compound & space group & system & theory & remark & result & experiment \\
\hline
Ac2(AsO3)(AsO4) & Pm & - & r²SCAN & - & density 7.29 g/cm³; energy above competing phases 75 meV/atom; cohesive energy 5.57 eV/atom & - \\
TiCuGa2 & P4/mmm & - & GGA-PBE & - & energy of formation -0.4 eV per atom & - \\
orthorhombic B$_{2}$Ru & - & - & r²SCAN & - & volume 9 Å³ per atom & volume 8.97 Å³/atom (diffraction) \\
Ni3Ru/Ni(111), 0 °C & - & - & PBE & - & d-band centre -1.60 eV; lowest exchange energy with the second layer 0.03 eV; CO adsorption energy -2.01 eV; C-O stretch of atop CO 2013 cm⁻¹ & - \\
La-Th-Tc-Os compound La$_{2}$Th$_{4}$Tc$_{9}$Os$_{3}$ & R$\bar{3}$m & (0001) face & GGA-PBE & - & surface energy 1.3 J/m² & - \\
BePdF$_{4}$ (beryllium palladium fluoride) & C2/c & - & r²SCAN & - & volume 13 Å³ per atom & - \\
dilute Sn in Rh (750 °C, −1.3 GPa) & - & - & PBEsol barriers and modes in the five-frequency model & positive pressure is hydrostatic tension & log10 of the solute's D in cm²/s -20.41 & - \\
Sc-Ir-In compound ScIr$_{4}$In$_{4}$ & R$\bar{3}$m & - & r²SCAN & - & density 12.92 g/cm³; energy above competing phases 42 meV/atom; cohesive energy 5.11 eV/atom; states at Fermi level 0.51 per eV per atom & - \\
Ti-Pd compound TiPd & P4/mmm & (110) face & r²SCAN+rVV10 & - & work function 4.1 eV & - \\
thiogallate-type Al$_{2}$CdS$_{4}$ & - & P$_{S}$ center & r²SCAN, against HSE06's band edges & - & defect's donor level, below the conduction-band bottom 2.54 eV; dopant's acceptor level above the valence-band top 2.13 eV; defect's deepest level, from the nearer band edge 1.80 eV & - \\
Th-Zr-W-Re compound ThZr$_{2}$W$_{3}$Re$_{3}$ & P$\bar{3}$m1 & - & r²SCAN & - & calculated band gap 0.0 eV & - \\
B2 LiPd & - & (210) face & r²SCAN & - & work function 3.7 eV & - \\
Ru$_{3}$P$_{2}$ (ruthenium phosphide) & P$\bar{3}$m1 & (0001) face & learned potential, on a structure that it relaxed and DFT didn't & - & adsorption energy of H by a learned potential, which relaxed the structure -0.25 eV; adsorption energy of CH3 by a learned potential, which relaxed the structure 0.22 eV; adsorption energy of H less that of CH3 by a learned potential, which relaxed the structure -0.48 eV & - \\
Sr-Pt-Be compound SrPtBe & P2$_{1}$3 & (100) face & r²SCAN+rVV10 & - & work function 2.6 eV & - \\
RbBiF$_{4}$ (rubidium bismuth fluoride) & I4$_{1}$/amd & - & r²SCAN & - & energy of formation -2.7 eV per atom & - \\
CuAlO2 with 50% CuGaO2, doped with 10^19.9 cm⁻³ Mg, grown at 700 °C with anion share 0.6 and copper share 1 and 10^−2 bar of hydrogen, annealed at 600 °C & - & - & r²SCAN & hydrogen from H2 or its compound with the anion, whichever gives it the lower chemical potential & log10 of the holes per cm³ 18.71; acceptor level 0.497 eV & - \\
BiFS$_{2}$Sr & P4/nmm & - & r²SCAN+rVV10 & - & net moment 0.0 μB per atom & - \\
Bi$_{2}$F$_{36}$Hg$_{5}$Si$_{4}$ & P$\bar{3}$ & - & HSE06+D3 & - & density 5.83 g/cm³; energy above competing phases 1 meV/atom & - \\
Cu$_{2}$S$_{4}$SiZn & Pnma & - & r²SCAN+rVV10 & - & density 4.00 g/cm³; cohesive energy 4.03 eV/atom & Cu2S4SiZn (α, orthorhombic): density 3.94 g/cm³ (experimental density) \\
Mg3ZnO4 & Pm-3m & - & HSE & - & calculated band gap 4.2 eV & - \\
BaBiClO$_{2}$ & Cmcm & - & r²SCAN & - & density 6.22 g/cm³; energy above competing phases -58 meV/atom; cohesive energy 4.50 eV/atom & - \\
Ti-Re-Hg compound Ti$_{4}$Re$_{2}$Hg & P4/nmm & - & r²SCAN+rVV10 & - & largest atomic moment 0.52 μB; magnetisation 0.21 T; size of the spin polarisation at Fermi level 5 %; lead of parallel spins over the best other order 0.0 meV per magnetic atom & - \\
TiN: the TiN(001) surface with 1 Hf, 1 N and 2 H added, structure 86d831 & - & - & PBEsol & - & energy from the start -3.86 eV & - \\
NdRhSi (neodymium rhodium silicide) & P2$_{1}$3 & - & r²SCAN & - & energy of formation -1.0 eV per atom & - \\